## ScAlO3 [R3c]
DFT (PBEsol) results
energy of formation: -3.4 eV/atom

## PdNiGe2 [Pmn2_1], +4.5% uniaxial deformation along [001]
r2SCAN meta-GGA results
density of states within about 0.2 eV of the Fermi level: 0.288 states/eV per atom

## Zn2SnS3 [P-3m1]
DFT (PBEsol) results
lowest optical phonon at the zone centre (negative if imaginary): 51.88 cm⁻¹

## Ti2NBr [Pmm2], (001) plane strained biaxially by -0.75%
DFT (PBE) results
density of states within about 0.2 eV of the Fermi level: 0.605 states/eV per atom
mean Fermi velocity: 2.241 10⁵ m/s
energy relative to the unstrained cell: 1.571 meV/atom
mean in-plane stress, positive in tension: -2.255 GPa

## W2SSeTe2 [P3m1], pressurized to 0.5 GPa
rev-vdW-DF2 results
mean electron mass: 0.48 m_e

## Fe3PtNi2 [C2/m]
EAM (force field) results
bulk modulus: 162 GPa

## Ga2NP [P3m1]
DFT-LDA results
density of states within about 0.2 eV of the Fermi level: 0.081 states/eV per atom

## BaSrHfSnO6 [P4_2/m]
DFT (PBE) results
energy of formation: -2.8 eV/atom

## InGaAlAs3 [Cm]
PBE0@PBE results
calculated band gap: 1.6 eV

## Ga5AlAs6 [C222], (001) plane strained biaxially by -1%
GFN1-xTB (tight binding) results
energy relative to the unstrained cell: 1.178 meV/atom
mean in-plane stress, positive in tension: -0.841 GPa

## PtNi3GeSi3 [Pm]
SevenNet-l3i5 (machine-learned potential) results
shear modulus (Hill average): 46.24 GPa
Young's modulus (Hill average): 126.1 GPa

## Cu2Co3Ni3 [R-3m]
DFT (PBE) results
density: 8.873 g/cm³
mean distance to the nearest neighbour: 2.432 Å
lattice constant a: 3.994 Å
lattice constant c: 19.51 Å
mean distance from the Cu site to its 14 nearest neighbours: 2.605 Å

## TiO2 [P6_222]
SevenNet-0 (machine-learned potential) results
volume: 20 Å³/atom
measured: TiO2 (P42/mnm): volume 10.41 Å³/atom (diffraction)

## LiCNi3 [Pm-3m], same cell size and shape as MgCNi3
r2SCAN+rVV10 results
net moment: 0.2 μB/atom

## HfTiZr2S8 [C222], -1.5% biaxial strain in the (100) plane
DFT (PBE) results
volume: 23 Å³/atom

## KCO2 [Pbam], +3% shear strain between [010] and [001]
HSE06 hybrid DFT results
calculated band gap: 4.5 eV

## ZrTaTi2Si4 [Cmmm], (001) plane strained biaxially by -2.25%
optB88-vdW results
density of states within about 0.2 eV of the Fermi level: 0.534 states/eV per atom

## Sn2Pb3Si3 [P3m1]
DFT (PBEsol) results
density: 6.404 g/cm³
mean distance to the nearest neighbour: 2.623 Å
lattice constant a: 4.399 Å
lattice constant c: 14.60 Å
mean distance from the Pb site to its 4 nearest neighbours: 2.757 Å

## NbTi3O8 [P2/m]
revPBE results
remark: doubtful: it includes the strain energy of another functional's geometry
energy of formation: -2.7 eV/atom

## CoNi2Si6 [I4/mmm]
DFT (PBEsol) results
volume: 13 Å³/atom

## Ga3AlAs4 [P3m1], at 2 GPa
DFT (PBE) results
change in volume: -2.885 %

## Mg3Ti2O7 [Cmc2_1]
PBE0 results
calculated band gap: 5.3 eV

## ordered Mg0.5Zn0.5O [P3m1], -0.8% uniaxial deformation along [0001]
MACE-MPA-0 (machine-learned potential) results
energy relative to the unstrained cell: 0.287 meV/atom
uniaxial stress, positive in tension: -0.923 GPa

## hcp Ru, (10-10) plane strained biaxially by -2.4%, remaining dimensions unchanged
GFN1-xTB (tight binding) results
remark: without LO-TO splitting
top optical phonon: 262 cm-1